Calculated properties

According to HSE06@PBE, tetragonal FLaO has a theoretical band gap of 6.77 eV. According to rev-vdW-DF2, ordered SnSe0.5Te0.5 [#38] has a theoretical band gap of 0.20 eV. According to rev-vdW-DF2, GeSb2Sc2Se7 [#164] (-1.5% biaxial strain in the (0001) plane) has a theoretical band gap of 0.32 eV. At the DFT-PBEsol level, CsPt3RbS4 [#65] shows a theoretical band gap of 1.44 eV. At the rev-vdW-DF2 level, AlNb4Te8 [#216] (-3% biaxial strain in the (111) plane) shows a theoretical band gap of 0.00 eV. According to DFT-HSE06, tetragonal BaO3Ti (+2% biaxial strain in the (110) plane) has a theoretical band gap of 3.19 eV. In the lab, BaO3Ti (P4mm) shows a band gap of 3.1 eV (undoped, approximate). At the PBE0 level, Ba2O9SrTi3 [#38] shows a theoretical band gap of 4.24 eV. At the rev-vdW-DF2 level, Cl3NbO [#136] (at 3 GPa) shows a theoretical band gap of 2.25 eV. At the DFT-HSE06 level, P2PbSi [#160] (+1.6% biaxial strain in the (0001) plane) shows a theoretical band gap of 0.98 eV. At the DFT-PBE level, FeLi2Ni3O8 [#166] (+3% uniaxial strain along [0001]) (remark: doubtful) shows a theoretical band gap of 0.00 eV. According to GW (G0W0@PBE), ordered Mg0.5Cd0.5S0.5Se0.5 [#156] (-1.6% biaxial strain in the (10-10) plane) has a theoretical band gap of 2.34 eV. According to DFT-PBE, TiZn [#221] (at 9 GPa) has a theoretical band gap of 0.00 eV. At the DFT-PBEsol level, FeWN2 [P-6m2] (+0.75% shear strain between [11-20] and [0001]) shows a theoretical band gap of 0.00 eV. According to HSE06@PBE, ordered AlAs0.5P0.5 [#216] has a theoretical band gap of 2.09 eV. According to DFT-PBEsol, Ge2HfV [#166] has a theoretical band gap of 0.00 eV. According to HSE06@PBE, Pb3SeTe2 [#164] (at 1 GPa) has a theoretical band gap of 0.92 eV. According to DFT-HSE06, TlGaSeTe [P3m1] has a theoretical band gap of 0.00 eV. According to DFT-PBE, a freestanding sheet of Bi3SbSe6 (+1% uniaxial strain in its plane, at right angles to a shortest lattice vector) has a theoretical band gap of 0.72 eV. According to HSE06@PBE, Hf3ZrO8 [I-42m] (+2% uniaxial strain along [001]) has a theoretical band gap of 6.47 eV. According to DFT-PBEsol, Ag2In [#194] (at 6 GPa) has a theoretical band gap of 0.00 eV. According to DFT-HSE06, BP [#187] has a theoretical band gap of 0.00 eV. When BP (F-43m) is measured, the band gap is 2.1 eV. At the DFT-PBEsol level, GeTi [#216] shows a theoretical band gap of 0.15 eV. At the GW (G0W0@PBE) level, ordered Sc0.5In0.5N [#156] shows a theoretical band gap of 1.98 eV. According to rev-vdW-DF2, SnGeO2 [P4/nmm] has a theoretical band gap of 0.91 eV. According to HSE06@PBE, W2Mo2Se7Te [P3m1] (-4.5% biaxial strain in the (0001) plane) has a theoretical band gap of 0.82 eV. At the DFT-r2SCAN level, In3PAs2 [P3m1] (on the lattice of In3PSb2) shows a theoretical band gap of 0.00 eV. In experiments on unstrained In3PAs2 (alloy, F-43m), the band gap is 0.7 eV (0 K, transmission edge and photoluminescence). According to PBE0, ordered Mg0.75Zn0.25O [#156] has a theoretical band gap of 4.66 eV. At the PBE0 level, ordered Ga0.5Al0.5Sb [#156] shows a theoretical band gap of 1.46 eV. According to DFT-PBEsol, AuCuSn2 [P-3m1] (+3% biaxial strain in the (10-10) plane) has a theoretical band gap of 0.00 eV. At the DFT (LDA) level, ordered Zr0.5Ti0.5O2 [#31] (+2% biaxial strain in the (001) plane) shows a theoretical band gap of 3.14 eV. As measured, unstrained Zr0.5Ti0.5O2 (alloy, Pbcn) has a band gap of 3.65 eV (diffuse reflectance at room temperature). At the DFT-HSE06 level, brookite TiO2 [Pbca] shows a theoretical band gap of 3.83 eV. Experiment gives it a band gap of 3.0 eV (brookite). According to DFT (LDA), Al2BiLaO6 [#121] has a theoretical band gap of 2.43 eV.